Computed values

DFT-LDA predicts that Hf4RhCu in P4/mmm, no. 123 has a ΔHf of -0.39 eV per atom.

rVV10 gives GaSb3Se4Te2 in R3m, no. 160 (under biaxial strain of +0.8% in the (0001) plane) a lowest zone-center optical phonon frequency (negative if imaginary) of -27.14 1/cm.

WC gives YZrIr2Ga in F222, no. 22 a near-Fermi-level density of states (DOS, window half-width ≈ 0.4 eV) of 0.688 states/eV per atom.

r2SCAN meta-GGA gives Cd2SSe in R3m, no. 160 (remark: without LO-TO splitting) a highest Γ-point phonon frequency of 262 1/cm.

DFT (PBEsol) predicts that antifluorite potassium monoxide has an average volume per atom of 21.3 Å^3/atom. Experiment gives it a volume of 22.22 Å³/atom (diffraction).

vdW-DF3-opt2 gives BaSr2ZnSi2O8 in P-3m1, no. 164 a me* of 0.39 m_e.

MACE-MPA-0 (machine-learned potential) predicts that In2Se in P-3m1 (-1% biaxial strain in the (11-20) plane) has an average volume per atom of 28.2 Å^3/atom.

r2SCAN meta-GGA gives Mg2LaAs2 in P-3m1, no. 164 an average volume per atom of 24.1 Å^3/atom.